DFT results

compound, space group, theory, result, experimental value
lithium europium antimonide LiEuSb, Pnma, r2SCAN, modulus of rigidity (G) 31 GPa; modulus of elasticity 72 GPa, -
InTaO3, P4mm, PBE, "calculated smallest direct band-gap energy E_g,dir 1.82 eV", -
cobalt iodide CoI2, I-42d, r2SCAN+U+rVV10, calculated energy gap 2.4 eV, -
Ag3SbS4, Cc, r2SCAN, net magnetic moment μ 0.0 μB per atom, -
lithium gallium oxide LiGaO2, I-42d, r2SCAN, mean atomic volume 11 Å³/atom, LiGaO2 (Pna21): volume 10.75 Å³/atom (diffraction)
thallium copper fluoride TlCuF3, I4/mcm, r2SCAN+rVV10, ρ 7.71 g cm⁻³; signed distance to the hull of all other phases (positive above) -33 meV atom⁻¹; cohesion energy 3.76 eV atom⁻¹, -
ScPtZn2, Fm-3m, r2SCAN, net magnetic moment μ 0.0 μB per atom, -
yttrium telluride Y2Te3, Fddd, HSEsol, formation energy from the elements -1.7 eV atom⁻¹, -
Bi2CoFeO6, P4mm, r2SCANh, net magnetic moment μ 0.1 μB per atom, -
TlSe-type TlInSe2, -, r2SCAN+rVV10, static k value 29, -
rubidium aluminum oxide RbAlO2, Fd-3m, "G0W0@r2SCAN, before the exciton", calculated G0W0 band gap without excitonic effects 6.62 eV, -
potassium sodium antimonide K2NaSb, F-43m, HSE06, calculated energy gap 1.4 eV, -
CaZnNH, P3m1, HSE06, calculated energy gap 2.9 eV, -
cesium iron tin sulfide CsFeSnS4, Cm, r2SCAN+rVV10, "largest atomic magnetic moment 3.45 μ_B; magnetisation μ_0M 0.00 T; lowest energy among non-FM spin configurations, referenced to FM -312 meV per magnetic atom", -
strontium aluminum uranium oxide SrAl2UO6, Pmn2_1, r2SCAN, formation energy from the elements -3.4 eV atom⁻¹, -
rubidium sodium oxide RbNaO, R-3m, HSE06, calculated energy gap 2.1 eV, -
nickel rhodium arsenide NiRhAs, P4/nmm, PBE, formation energy from the elements -0.4 eV atom⁻¹, -
InSBr, P3m1, r2SCAN+rVV10, E_exf per unit area 14.0 meV/Å^2, -
intermetallic Hf9Re2Hg3, P6_3/mmc, "a learned potential, which relaxed it where DFT didn't", MLFF-relaxed volume 20.67 Å³/atom; formation energy E_f from a purely MLIP-based relaxation -0.010 eV atom⁻¹; ΔE_hull from MLFF-only structural relaxation 250 meV atom⁻¹, -
BaSe2, P63/mmc, the Bethe-Salpeter equation (on r2SCAN's bands), S_1 exciton binding energy (BSE) 0.894 eV; exciton singlet–triplet splitting 478.2 meV, -
lutetium gold telluride LuAuTe2, P3m1, r2SCAN+rVV10, mean atomic volume 31 Å³/atom, -
NaTiF4, P21/c, r2SCAN+U, "largest atomic magnetic moment 0.69 μ_B; magnetisation μ_0M 0.00 T; lowest energy among non-FM spin configurations, referenced to FM -6 meV per magnetic atom", -
Hf2GeO2, P-3m1, r2SCAN, modulus of rigidity (G) 89 GPa; modulus of elasticity 230 GPa, -
La2O2(CN2), C2/m, r2SCAN, ρ 5.49 g cm⁻³; cohesion energy 6.66 eV atom⁻¹, -
manganese iron nitride Mn4Fe4N, I4/mmm, r2SCAN, "largest atomic magnetic moment 3.08 μ_B; magnetisation μ_0M 0.00 T; absolute DOS spin polarization at E_F 0.0 %; lowest energy among non-FM spin configurations, referenced to FM -5 meV per magnetic atom", -
KVMoO6, P1, r2SCAN+rVV10, net magnetic moment μ 0.0 μB per atom, -
potassium antimonide KSb, P2_1/c, r2SCAN+rVV10, ρ 3.56 g cm⁻³; signed distance to the hull of all other phases (positive above) -42 meV atom⁻¹; cohesion energy 2.43 eV atom⁻¹, density 3.52 g/cm³ (X-ray)
potassium magnesium chromium fluoride K2MgCrF6, Cmmm, r2SCAN+U, mean atomic volume 14 Å³/atom, -
ThI2Cl2, I2_12_12_1, PBE, net magnetic moment μ 0.0 μB per atom, -
cesium cobalt oxide Cs2Co2O5, Cmce, r2SCAN+U, calculated energy gap 1.7 eV, -
LiSc3Al3Si2, P-62m, PBE, ρ 2.99 g cm⁻³; signed distance to the hull of all other phases (positive above) 35 meV atom⁻¹; cohesion energy 4.26 eV atom⁻¹; DOS at the Fermi level 0.37 per eV per atom, -
intermetallic Mn3NiZnAl, P3m1, r2SCAN, "largest atomic magnetic moment 3.74 μ_B; magnetisation μ_0M 1.71 T; absolute DOS spin polarization at E_F 29 %; lowest energy among non-FM spin configurations, referenced to FM 41 meV per magnetic atom", -